Q: What does evGW0@PBEsol give for MgLi2I4 in P-1, triclinic?
A: The theoretical VBM–CBM gap is 4.1 eV.

Task: estimate the PBEsol result for BaGe4O9 in P321.
Answer: theoretical VBM–CBM gap 3.3 eV

Task: estimate the HSEsol result for TaCo4Au in F-43m (spins alternating (001) planes).
Answer: theoretical VBM–CBM gap 0.0 eV

Q: What does HSE06 give for ordered Sc0.25Al0.75N in R3m, rhombohedral ((11-20) in-plane biaxial strain of -2.25%)?
A: The theoretical VBM–CBM gap is 4.2 eV.

Task: estimate the optB88-vdW result for W3NbS7Se in P3m1, trigonal ((0001) in-plane biaxial strain of +0.75%).
Answer: theoretical VBM–CBM gap 0.0 eV

Q: What does GW (G0W0@HSE06) give for LaY2Sc3O9 in Cm?
A: The theoretical VBM–CBM gap is 5.5 eV.

Q: What does LDA give for Na2IrBr6 in Fm-3m?
A: The theoretical VBM–CBM gap is 0.0 eV.

Task: estimate the PBEsol result for Ni6PtMn2 in C2/m, monoclinic.
Answer: theoretical VBM–CBM gap 0.0 eV

When Co (P63/mmc) is measured, the band gap is 0 eV (a metal, no gap).
Task: estimate the r2SCAN+SOC result for Co in Pm-3n.
Answer: theoretical VBM–CBM gap 0.0 eV

Task: estimate the evGW0@r2SCAN result for LiYBaS3 in P21/m, monoclinic.
Answer: theoretical VBM–CBM gap 3.3 eV

Task: estimate the r2SCAN+D3(BJ) result for C10H15N3S8 in P1, triclinic.
Answer: theoretical VBM–CBM gap 1.7 eV

As measured, Ag2CO3 (P21/m) has an optical gap of 2.36 eV (from a Tauc plot for an indirect gap, at an unstated temperature, by diffuse reflectance, on a powder).
Q: What does LAK give for monoclinic Ag2CO3 (ε_[100] = +0.75%, uniaxial)?
A: The theoretical VBM–CBM gap is 0.9 eV.

Task: estimate the LMBJ result for RbCsI2O6 in Pm, monoclinic (cell parameters taken from CsKI2O6).
Answer: theoretical VBM–CBM gap 4.0 eV

Task: estimate the TM result for YLiI4 in C2/m, monoclinic.
Answer: theoretical VBM–CBM gap 1.2 eV

Measurements on NiMoO4 (C2/m) find a band gap of 2.2 eV.
Q: What does PBEsol give for NiMoO4 in Cmcm (spins up-down-up-down) (remark: doubtful)?
A: The theoretical VBM–CBM gap is 1.0 eV.

Q: What does LC-ωPBE give for Nb6Mg3O11 in P-3m1, trigonal ((10-10) in-plane biaxial strain of -0.75%)?
A: The theoretical VBM–CBM gap is 6.4 eV.

Task: estimate the B1WC result for ordered Cd0.75Zn0.25S in R-3m, rhombohedral.
Answer: theoretical VBM–CBM gap 1.0 eV

Task: estimate the rev-vdW-DF2 result for GaSBr in Amm2, orthorhombic.
Answer: theoretical VBM–CBM gap 1.9 eV

Q: What does LDA (VWN) give for Sn2In in I4/mmm, tetragonal?
A: The theoretical VBM–CBM gap is 0.0 eV.

Q: What does LDA (VWN) give for CoIr9Ru2 in P4/mmm, tetragonal ((001) in-plane biaxial strain of +2.4%)?
A: The theoretical VBM–CBM gap is 0.0 eV.

Task: estimate the evGW0@PBEsol result for Mg4SrBaO6 in C2/m, monoclinic.
Answer: theoretical VBM–CBM gap 4.3 eV

Q: What does PBEsol+DMFT give for Fe5Ge in P4/mmm?
A: The theoretical VBM–CBM gap is 0.0 eV.

Task: estimate the PBEsol result for BaPd2Ga in Pmmn.
Answer: theoretical VBM–CBM gap 0.0 eV

Q: What does HSEsol give for Pd5YSe in P4/mmm, tetragonal?
A: The theoretical VBM–CBM gap is 0.0 eV.

Task: estimate the HSE06 result for SnZrTiS6 in R3, rhombohedral.
Answer: theoretical VBM–CBM gap 1.1 eV

Q: What does SCAN+rVV10 give for NiSrBaSbO6 in F-43m, cubic ((001) in-plane biaxial strain of -2%)?
A: The theoretical VBM–CBM gap is 0.0 eV.

Experimentally, unstrained GeSe (orthorhombic, Pnma) has a band gap of 1.16 eV.
Task: estimate the HSE06 result for orthorhombic GeSe (ε_[010] = +1.5%, uniaxial).
Answer: theoretical VBM–CBM gap 1.4 eV

Q: What does r2SCANh give for Sn2SeTe in Pmn21 (+2.4% uniaxial strain along [100], other dimensions held)?
A: The theoretical VBM–CBM gap is 1.2 eV.

Q: What does r2SCAN+SOC give for Zr2AgNi3In2 in P-4m2 (-3% uniaxial strain along [001])?
A: The theoretical VBM–CBM gap is 0.0 eV.

Q: What does DD-PBE0 give for ZnCa2O3 in P-3m1, trigonal?
A: The theoretical VBM–CBM gap is 5.4 eV.

Q: What does rev-vdW-DF2 give for TiMo2S8 in C2/m?
A: The theoretical VBM–CBM gap is 0.0 eV.

Task: estimate the PBEsol result for Co2W in C2/m, monoclinic (cell parameters taken from TaCo2).
Answer: theoretical VBM–CBM gap 0.0 eV